DFT results

formula	symmetry	measured	functional	result
Cs4RhO5	I4	-	r2SCAN	cesium 5p occupation number per atom 5.9; occupied Cs 5p band centre relative to the VBM -8.06 eV; rhodium 4d occupation number per atom 6.5; occupied Rh 4d band centre relative to the VBM -4.56 eV; oxygen 2p occupation number per atom 5.0; occupied O 2p band centre relative to the VBM -1.98 eV
LiGaOS	Pmc2_1	-	r2SCAN	average Bader volume per Li atom 3.6 Å^3; average Bader volume per Ga atom 10.3 Å^3; average Bader volume per O atom 17.0 Å^3; average Bader volume per S atom 31.1 Å^3
CaAg6Sn6	Immm	-	r2SCAN	real part of the dielectric constant at a wavelength of 633 nm -16; Im(ε) at 633 nm 27
NaTl2SbO6	R3	-	r2SCAN shifted to the HSE06 gap	refractive index at 589 nm (E ⊥ c) 2.38; refractive index at 589 nm for light polarized along c 2.31
C14H10Br2Cu2N4	C2/c	-	r2SCAN + spin-orbit coupling	VB spin splitting 0.00 meV; linear spin-splitting coefficient for holes 0.00 eV Å; SOC-induced conduction-band spin splitting 0.00 meV; spin-splitting strength α in the conduction band 0.00 eV Å
Co2ZnGa	I4/mmm	-	r2SCAN	mean Bader effective charge QB of Co -0.20 e; mean Bader effective charge QB of Zn 0.20 e; mean Bader effective charge QB of Ga 0.21 e
CaP3O9	C222_1	-	r2SCAN shifted to the HSE06 gap	refractive index n (λ → ∞) 2.39; electronic contribution to the dielectric constant 5.73; refractive index n (λ = 589 nm) 1.23; long-wavelength refractive-index anisotropy 1.673; 589 nm birefringence 1.630; photon energy at which the direct absorption coefficient reaches 1 μm⁻¹ 0.90 eV
NaTlRaO3	C2/c	-	r2SCAN	hole effective mass at 14° from the c axis 1.3 mₑ; effective mass of holes in the b direction 3.7 mₑ; hole effective mass at 14 degrees from the direction perpendicular to the bc plane 12 mₑ
L10 NiPt	-	Pt0.5Ni0.5 (alloy, Fm-3m): formation enthalpy -9.264 kJ/mol (298 K, solid solution, from solid Pt and Ni)	r2SCAN	ΔHf -0.1 eV atom⁻¹
RbMnNpBr6	P-31c	-	r2SCAN+U+rVV10	cell volume per atom 36 Å³/atom
Mg3CrH7	Cmcm	-	HSE06	computed minimum direct band gap 1.11 eV
La2MgPd4Ga3	P-4m2	-	r2SCAN	average Bader volume per La atom 22.6 Å^3; average Bader volume per Mg atom 6.7 Å^3; average Bader volume per Pd atom 24.1 Å^3; average Bader volume per Ga atom 17.2 Å^3
Tb2CuB8O16	P2_1/c	volume 9.87 Å³/atom (diffraction)	r2SCAN	cell volume per atom 10 Å³/atom
C15H12AgN3O3S	P-1	-	HSE06	computed minimum direct band gap 3.41 eV; computed band-gap energy (incl. SOC) 3.36 eV
Y3AlSi3	Cmcm	-	r2SCAN	volume-normalised absorption cross-section of a small spherical particle in water over 400–700 nm 13 μm²/μm³; volume-normalised absorption cross-section of a small spherical particle in water over 700–1350 nm 5.0 μm²/μm³
Zr2FeCu	Fm-3m	-	r2SCAN	real part of the dielectric constant at a wavelength of 633 nm 0.83; Im(ε) at 633 nm 16
La2TiPt3Si4	P-4m2	-	r2SCAN	volume-normalised absorption cross-section of a small spherical particle in water over 400–700 nm 17 μm²/μm³; volume-normalised absorption cross-section of a small spherical particle in water over 700–1350 nm 5.5 μm²/μm³
Sr3Bi2Se6	R-3m	-	HSE06	computed minimum direct band gap 1.24 eV; computed band-gap energy (incl. SOC) 0.60 eV; computed smallest direct gap including spin–orbit coupling (SOC) 0.60 eV
La4Rh2Pd5	P2/m	-	r2SCAN	stiffness coefficient c11 153 GPa; stiffness coefficient c12 65.9 GPa; stiffness coefficient c13 81.4 GPa; stiffness coefficient c22 138 GPa; stiffness coefficient c23 71.9 GPa; stiffness coefficient c33 140 GPa
Y6AgZn3	P2_1/m	-	r2SCAN	yttrium 4d occupation number per atom 2.3; EF-referenced center of mass of the occupied Y 4d partial DOS -1.39 eV; silver 4d occupation number per atom 9.7; EF-referenced center of mass of the occupied Ag 4d partial DOS -5.26 eV; zinc 3d occupation number per atom 9.9; EF-referenced center of mass of the occupied Zn 3d partial DOS -7.16 eV
Ag2Zr(SeO3)2F2	Cmce	-	r2SCAN shifted to the HSE06 gap	photon energy at which the direct absorption coefficient reaches 1 μm⁻¹ 4.56 eV; computed energy difference ΔE (absorption onset minus band gap) 0.81 eV; photon energy at which the direct absorption coefficient reaches 10 μm⁻¹ 5.16 eV; α at 589 nm (direct transitions only) 0.00 per μm; photovoltaic efficiency limit of a 0.5 μm film from direct optical transitions 0.0 %
CaNi3Ga2	P6/mmm	-	r2SCAN	ΔHf -0.5 eV atom⁻¹
Sr2CuGa3	Fmmm	-	r2SCAN	stiffness coefficient c44 31.9 GPa; stiffness coefficient c55 28.3 GPa; stiffness coefficient c66 30.0 GPa
BaGdFe2O5	Pmma	-	r2SCAN+U	modulus of rigidity 61.5 GPa; Young's modulus E 161 GPa; Poisson's coefficient ν 0.31; density 6.78 g/cm^3; bulk modulus 135 GPa; universal anisotropy factor AU 0.93